Computed values

r2SCAN+rVV10 gives K2HgSe2 [I4/mmm] a V/N of 36.7 A^3/atom.
r2SCAN+rVV10 predicts that rhombohedral Os$_{3}$IrAlSi$_{3}$ [R3] (non-spin-polarized) has a V/N of 13.5 A^3/atom.
DFT (PBE) predicts that tetragonal RbLiMgS$_{2}$ [I$\bar{4}$m2] has a V/N of 23.9 A^3/atom.
r2SCAN meta-GGA gives Ta2VOs3 [P63/mmc] a V/N of 15.5 A^3/atom.
r2SCAN+U predicts that LiCuFe2O4 [Pm] has a V/N of 11.3 A^3/atom.
DFT (PBE) gives Heusler Ni2MnSb [Fm-3m] a V/N of 13.9 A^3/atom. Measurements on it find a volume of 13.50 Å³/atom (diffraction).
r2SCAN meta-GGA predicts that hexagonal SrZnGe [P6$_{3}$/mmc] has a V/N of 24.4 A^3/atom.
r2SCAN meta-GGA predicts that A15 V$_{3}$Au has a V/N of 14.6 A^3/atom. Experimentally, V3Au (Pm-3m) has a volume of 15.57 Å³/atom (diffraction).
r2SCAN meta-GGA gives cubic RbGaF$_{3}$ [Fm$\bar{3}$m] a V/N of 16.7 A^3/atom.
optB86b-vdW gives triclinic Se$_{8}$IBr [P1] a V/N of 27.4 A^3/atom.
r2SCAN+rVV10 predicts that Co7O10 [C2/m] has a V/N of 9.4 A^3/atom.
r2SCAN meta-GGA gives tetragonal Mo$_{2}$RuB$_{2}$ [P4/mbm] a V/N of 11.1 A^3/atom.